compound & symmetry & case & expt. & method & remark & result \\
\hline
NbC & P63/mmc & (10-10) surface & - & r²SCAN & on (10−10), with the saddle 0.38 eV below the gas & energy barrier for dissociating gaseous H₂O on the surface (r²SCAN) 0.00 eV \\
Mg₂As₂O₇ & C2 & - & Mg2As2O7 (C2/m): volume = 11.77 Å³/atom (diffraction) & r²SCAN & - & mean atomic volume 11.8 Å^3/atom \\
BaSr₃Ga₂Nb₂O₁₂ & Ibam & - & - & HSE & - & calculated fundamental gap including spin–orbit effects 4.80 eV \\
Cs₈PdI₆ & I4/mmm & - & - & r2SCAN+rVV10 & - & heat of formation -1.40 eV/atom \\
BaMg₂O₃ & Immm & - & - & HSE & - & calculated band gap 4.71 eV \\
SrZr₄N₅ & C2/m & - & - & GGA-PBEsol & - & heat of formation -1.70 eV/atom \\
Fe₂VAl & R3m & - & - & r²SCAN & - & bulk modulus K 236 GPa \\
Pt₆Si₅ & P2₁/m & - & - & r²SCAN & - & elongation of the Wulff shape 1.15; flatness of the equilibrium crystal habit 1.11; largest {hkl} Wulff area fraction 15 %; average surface energy of the equilibrium crystal shape 1.49 J/m²; formation energy of a 5 nm nanoparticle -0.532 eV/atom; degree of sphericity of the equilibrium crystal habit 0.94 \\
LiBaAl₃N₄ & P1̄ & (0 1 1̄) facet & - & HSE06, as a correction to r2SCAN & about 1.3 eV more on a face of like energy & EA (HSE06) -0.67 eV; ionisation energy (IE) of the most stable crystal face calculated with HSE06 3.01 eV \\
Ni₅PtZn₂ & P4̄m2 & - & - & r²SCAN & - & mean atomic volume 11.8 Å^3/atom \\
BeCN₂ & P6₃cm & - & - & r²SCAN & - & shear modulus of elasticity 122 GPa; Young modulus 305 GPa \\
SrLaSbS4 & Pnma & - & - & r2SCAN+rVV10 & - & calculated band gap 1.65 eV \\
Na₂Ba₉Sn₃O₄ & Cmmm & - & - & r2SCAN+rVV10 & - & calculated band gap 0.00 eV \\
Nb₃Ag & P4/nmm & - & - & r²SCAN & - & mean atomic volume 17.9 Å^3/atom \\
LuAgS₂ & Pnma & (1 0 0) facet & - & r²SCAN & - & surface energy γ 0.57 J/m² \\
PdSc15O16(SeO3)8 & P1 & - & - & r²SCAN & the magnetic order is undecided & total magnetic moment per atom 0.02 μB per atom \\
double perovskite Sr₂CoUO₆ & - & - & - & r2SCAN+U & - & maximum local magnetic moment 2.61 Bohr magnetons; saturation magnetisation μ_0M_s 0.00 T; FM stabilisation energy against the most favourable competing order -1 meV per magnetic atom \\
Pt₆ZnAl & P4/mmm & - & - & r²SCAN & - & shear modulus of elasticity 88 GPa; Young modulus 236 GPa \\
Cs₂Zr₉C₉ & P4/nmm & NSP calculation & - & r2SCAN+rVV10 & - & density ρ 4.57 g/cm^3; cohesive energy (E_coh) 7.06 eV/atom; density of states at the Fermi level 0.186 per eV per atom \\
CsCl-type RuSi & Pm-3m & - & - & r2SCAN+rVV10 & - & mean atomic volume 12.3 Å^3/atom \\
SrLu₂O₄ & Cmcm & (1 1 0) facet & - & r²SCAN & - & surface energy γ 1.27 J/m² \\
HgCd₂F₆ & P3̄m1 & - & - & r2SCAN+rVV10 & - & bulk modulus K 115 GPa \\
Ca₁₅Mg(SeO₃)₁₆ & P1 & (1 0 0) facet & - & r²SCAN & - & surface energy γ 0.24 J/m² \\
BaHf2S4 & P21/m & - & - & r²SCAN & - & density ρ 5.98 g/cm^3; E_hull (compound itself excluded from the hull) 50 meV atom⁻¹; cohesive energy (E_coh) 5.76 eV/atom; density of states at the Fermi level 0.35 per eV per atom \\
Ca₇Cu₈NiO₁₆ & Amm2 & (1 0 0) facet & - & r²SCAN & may be polar & surface energy γ 1.21 J/m² \\
CuZn₂GaTe₄ & I4̄2m & H at an interstitial site & - & the study of a defect (r2SCAN, against HSE06's band edges) & - & ΔHf of the defect at EF = E_VBM + Eg/2 in its most favorable growth limit 2.00 eV \\
Sm₄Re₃Al₅ & P2₁/m & (0 1 1) facet & - & r²SCAN & - & surface energy γ 1.48 J/m² \\
Ta3Ru5 & Pbam & - & - & r²SCAN & - & mean atomic volume 15.2 Å^3/atom \\
Na2Li6CeO6 & R-3 & - & - & r²SCAN & - & mean atomic volume 10.2 Å^3/atom \\
SrMnHf₂S₆ & C2/m & neutral S vacancy, sulfur-rich environment & - & r²SCAN & - & ΔEf 4.26 eV \\
LaTaO4 & C2/c & - & - & GW (G₀W₀@r2SCAN) & - & calculated band gap 6.24 eV \\
PbSbTeSeI & P321 & scheme: MBD-FI, parts: layers & - & HSE06+TS (on r2SCAN+rVV10's structures) & - & exfoliation energy from HSE06 with the Tkatchenko–Scheffler correction 11.2 meV/Å^2 \\